ZrTiVN3 (11-20) surface (P3m1), 4.6 Å thin film by DFT-PBE => electronic density of states near the Fermi level (within about 0.2 eV) 0.698 states/eV per atom
BaRuNiAs2 (I-4m2), neutral ruthenium-site vacancy, 25-site supercell by DFT-PBEsol => electronic density of states near the Fermi level (within about 0.4 eV) 0.663 states/eV per atom
CdIn2O4 (I41/amd), Sb substituting for Cd, 1 in 4 by DFT-PBEsol => calculated width of the largest electronic gap close to EF 0.656 eV, calculated gap between the highest occupied and lowest unoccupied levels 0.000 eV
PtSeTe (11-20) surface (P3m1), 5.9 Å thin film by DFT-PBE => electronic density of states near the Fermi level (within about 0.2 eV) 0.328 states/eV per atom
Ni3Ga2Sn2 (001) surface (C2/m), 9.8 Å thin film by DFT-PBE => electron work function 4.23 eV
Li4Na3AgS4 (P-43m) by DFT-PBE => ρ_calc 2.377 g/cm3, mean nearest-neighbour distance 2.653 Å, a-axis lattice constant 6.149 Å, mean Ag–neighbor distance (4 nearest neighbors) 2.633 Å, mean Na–neighbor distance (4 nearest neighbors) 2.672 Å
HfPdNi2Ge2 (P4mm), neutral nickel antisite on the germanium site (next to 4 Hf, 4 Ni and 1 Pd), 24-site supercell by DFT-PBEsol => electronic density of states near the Fermi level (within about 0.4 eV) 0.782 states/eV per atom
ScLa2FeO6 (R-3) by AM05+U (remark: not the ground state; doubtful) => effective mass of electrons 1.90 m0
Ti2MoAl (Fm-3m), (110) surface, 8.9 Å film by DFT-PBE => electron work function 4.39 eV
Ta4Zn5 (I4/mmm) by DFT-PBE => electronic density of states near the Fermi level (within about 0.4 eV) 0.491 states/eV per atom
Ru2IrAg (Pmmm) by rSCAN => electronic density of states near the Fermi level (within about 0.4 eV) 1.165 states/eV per atom
MnCoSn2O6 (R3) by SevenNet-l3i5 (machine-learned potential) (remark: not the ground state) => average volume per atom 12.1 Å^3/atom
Ni2MnGa (I4/mmm) by DFT-PBE => magnetization M 1.05 μB per atom [measured: Ni2MnGa (Fm-3m): saturation moment per atom 1 μB (bulk samples)]
AlCu (10-11) surface (R-3m), 7.2 Å thin film by DFT-PBE (remark: doubtful) => electronic density of states near the Fermi level (within about 0.2 eV) 0.343 states/eV per atom
Ge2MoCrTe6 (R3), ultrathin sheet, 2 layers thick by DFT-PBE => magnetization M 0.56 μB per atom
BN (P-6m2), sulfur substitutional on nitrogen (site 1 of 2), site fraction 1/18 by rev-vdW-DF2 (remark: doubtful: the cell's symmetry or starting geometry may have kept it from a lower structure) => calculated width of the largest electronic gap close to EF 3.631 eV, calculated gap between the highest occupied and lowest unoccupied levels 0.000 eV [measured: undoped BN (P-6m2): optical gap 6.04 eV (deep-UV cryogenic micro-photoluminescence of the exciton)]
γ-TiCu (001) surface, 11.7 Å thin film by DFT-r2SCAN => mean nearest-neighbour distance 2.571 Å, extent of the slab's atomic coordinates along the surface normal 9.849 Å, shortest nearest-neighbor distance 2.537 Å
cotunnite-type CaH2 (Pnma) by DFT-PBEsol => a-axis lattice constant 5.808 Å, unit cell dimension b 3.532 Å, lattice parameter c 6.682 Å [measured: a = 5.925, b = 3.581, c = 6.776 Å (diffraction, on the paper's own axes)]
In4AlP4Sb (I-4), (100) surface, 14.0 Å film by MACE-MPA-0 (machine-learned potential) => surface energy γ 0.72 J m⁻²
AlN (10-10) surface, 13.5 Å thin film by HSE06@PBE => calculated minimum direct band gap 4.029 eV [measured: bulk AlN (P63mc): band gap 6.02 eV]
CdZn2Se3 (P3m1), (11-20) surface, 4.0 Å film by DFT (LDA) => CBM depth below vacuum 3.80 eV
monoclinic ZrO2 (001) surface (P21/c), 10.4 Å thin film by DFT (LDA) => ionisation energy 7.37 eV
B2 RhAl (Pm-3m), (110) surface, 8.5 Å film by DFT-r2SCAN => surface energy γ 2.04 J m⁻²
Ga3PAs2 (11-20) surface (P3m1), 3.9 Å thin film by SevenNet-l3i5 (machine-learned potential) => surface energy γ 0.49 J m⁻²
Hf3TiC4 (C2/m), neutral Hf vacancy (site 2 of 2), 32-atom cell, from the pure elements by DFT-r2SCAN (remark: doubtful: it includes the strain energy of another functional's geometry) => defect formation energy 9.34 eV
Li2GaAlO4 (C2/m) by SevenNet-0 (machine-learned potential) => average volume per atom 8.7 Å^3/atom
ordered Ge0.2Si0.8C (P3m1), bismuth substitutional on silicon (site 2 of 4), site fraction 1/16 by GFN1-xTB (tight binding) => calculated width of the largest electronic gap close to EF 2.038 eV, calculated gap between the highest occupied and lowest unoccupied levels 0.000 eV
ZrTaSi4 (110) surface (F222), 8.5 Å thin film by DFT-PBEsol => surface energy γ 2.54 J m⁻²
ordered AuAl0.5Ga1.5 (Pn-3m) by DFT-PBEsol => average volume per atom 18.4 Å^3/atom
ScBiSb2Te6 (Cm) by rVV10 => average interlayer spacing 10.28 Å
NbRuAl2 (I-4m2) by PET-OMAD-S (machine-learned potential) => frequency of the lowest Γ-point optical mode (negative values denote imaginary frequencies) 140.2 cm^-1
Ga2AlN2As (P3m1), carbon substitutional on nitrogen (next to 4 Ga), site fraction 1/8 by PBE+D3(BJ) (remark: doubtful: it includes the strain energy of another functional's geometry) => substitution energy 1.02 eV